According to vdW-DF-C09, BaRhGe3 [I4mm] has a volume of 21.1 Å³/atom. According to vdW-DF3-opt2, La2Ni2SiAs [P-6m2] has a volume of 20.4 Å³/atom. At the PET-OMAD-S (machine-learned potential) level, Ru4Al3Ge [Im-3m] shows a volume of 13.1 Å³/atom. According to HSE, baddeleyite-type NbNO [P21/c] has a volume of 10.6 Å³/atom. In experiments on it, the volume is 10.65 Å³/atom (diffraction). According to SOGGA, Al5P2As3 [C2] has a volume of 21.7 Å³/atom. According to GGA-PBEsol, Y2PtGe [Amm2] has a volume of 22.0 Å³/atom. At the GGA-PBEsol level, CoCuAu8 [Cmmm] (remark: not the ground state) shows a volume of 15.8 Å³/atom. According to PET-OMAD-S (machine-learned potential), ZnCdSi2P3As [P1] has a volume of 20.4 Å³/atom. According to r²SCAN, LiYPdPb [F-43m] has a volume of 19.6 Å³/atom. According to BEEF-vdW, Pb2Sn2SSe3 [Pmm2] (under uniaxial strain of -0.75% in the [010] direction) has a volume of 29.3 Å³/atom. According to rVV10, SrBi2O4 [C2/m] (under uniaxial strain of -2% in the [001] direction) has a volume of 18.3 Å³/atom. According to SevenNet-0 (machine-learned potential), tetragonal rutile VO2 ((110)-plane biaxial strain: +0.75%) has a volume of 10.5 Å³/atom. As measured, unstrained VO2 (P42/mnm) has a volume of 9.77 Å³/atom (diffraction). According to BEEF-vdW, MgTi2Ir3 [P4/mmm] has a volume of 15.4 Å³/atom. According to HISS+SOC, YGaOSe2 [P4/nmm] has a volume of 19.3 Å³/atom. At the r²SCAN level, W5MoN6 [P-6m2] shows a volume of 10.2 Å³/atom. At the rigid-ion Morse (force field) level, lithium niobate-type ZnGeO3 shows a volume of 9.4 Å³/atom. At the GGA-PBEsol level, GaB3Sb2As2 [Cm] (under uniaxial strain of +2% in the [010] direction) shows a volume of 17.8 Å³/atom. According to r²SCAN, LiBaOH [P4/nmm] has a volume of 14.6 Å³/atom. According to r2SCAN+SOC, ZnCd5S4Te2 [P1] has a volume of 27.2 Å³/atom. According to bond-order (force field), CdTe [P42/mnm] has a volume of 36.5 Å³/atom. Experiment gives CdTe (F-43m) a volume of 34.01 Å³/atom (diffraction). At the HSE06+D3(BJ) level, TiPt2Se6 [P-3m1] (P = 4 GPa) shows a volume of 18.8 Å³/atom. According to GGA-PBEsol, HgHf2Ti [P4/mmm] has a volume of 19.7 Å³/atom. At the r²SCAN level, CuNbO3 [R-3] shows a volume of 11.4 Å³/atom. When CuNbO3 (C2/m) is measured, the volume is 13.54 Å³/atom (diffraction). According to HSE, HfTaGe [Ima2] has a volume of 17.9 Å³/atom.